{"formula": "ZrSnS4", "case": "sheet, +0.5% biaxial strain in its plane", "xc": "WC", "calculated smallest direct gap [eV]": 0.815}
{"formula": "hexagonal CdSiN2", "sg": "P-6m2", "xc": "LDA", "density of states within about 0.2 eV of the Fermi level [states/eV per atom]": 0.387, "mean Fermi velocity [10⁵ m/s]": 4.456}
{"formula": "rhombohedral ErVC2", "sg": "R-3m", "xc": "r²SCAN", "volume [Å³ per atom]": 11.5}
{"formula": "monoclinic YLaSi2O7", "sg": "C2", "xc": "MACE-MPA-0 (machine-learned potential)", "bulk modulus [GPa]": 121}
{"formula": "orthorhombic BaSrZr2O6", "sg": "Amm2", "xc": "r²SCAN", "remark": "doubtful: it includes the strain energy of another functional's geometry", "energy of formation [eV per atom]": -3.63}
{"formula": "orthorhombic MnPtPdNi", "sg": "Pmmm", "xc": "PET-OMat-S (machine-learned potential)", "volume [Å³ per atom]": 13.9}
{"formula": "β-Mo2N", "case": "biaxially strained by +1% in the (110) plane", "measured": "unstrained Mo2N (I41/amd): volume 11.76 Å³/atom (diffraction)", "xc": "GGA-PBE", "volume [Å³ per atom]": 12.2}
{"formula": "4H-ZnS", "sg": "P63mc", "measured": "band gap 3.85 eV (4H)", "xc": "HSE", "calculated band gap [eV]": 3.42}
{"formula": "cubic LaB6", "sg": "Pm-3m", "measured": "Young's modulus 478.56 GPa (293 K), C11 453.3 GPa (single crystal, 300 K, sound velocity), C12 18.2 GPa (single crystal, 300 K, sound velocity), C44 84 GPa (single crystal, 200 K, ultrasonic)", "xc": "GGA-PBEsol", "density of states within about 0.2 eV of the Fermi level [states/eV per atom]": 0.128, "shear modulus (Hill average) [GPa]": 134.1, "Young's modulus (Hill average) [GPa]": 322.5, "elastic constant C11 [GPa]": 489.6, "elastic constant C12 [GPa]": 26.37, "elastic constant C44 [GPa]": 91.47}
{"formula": "monoclinic GeSi2", "sg": "Cm", "case": "under uniaxial strain of +1.6% in the [010] direction, other dimensions fixed", "xc": "optB88-vdW", "calculated smallest direct gap [eV]": 0.453}
{"formula": "tetragonal TaVO5", "sg": "I4mm", "xc": "r2SCAN+rVV10", "calculated band gap [eV]": 0.41}
{"formula": "hexagonal Sb2CO", "sg": "P-6m2", "case": "under 15 GPa", "xc": "GGA-PBEsol", "lattice constant a [Å]": 3.165, "lattice constant c [Å]": 6.309, "density [g/cm³]": 8.240, "mean distance to the nearest neighbour [Å]": 2.388, "mean distance from the Sb site to its 6 nearest neighbours [Å]": 2.415}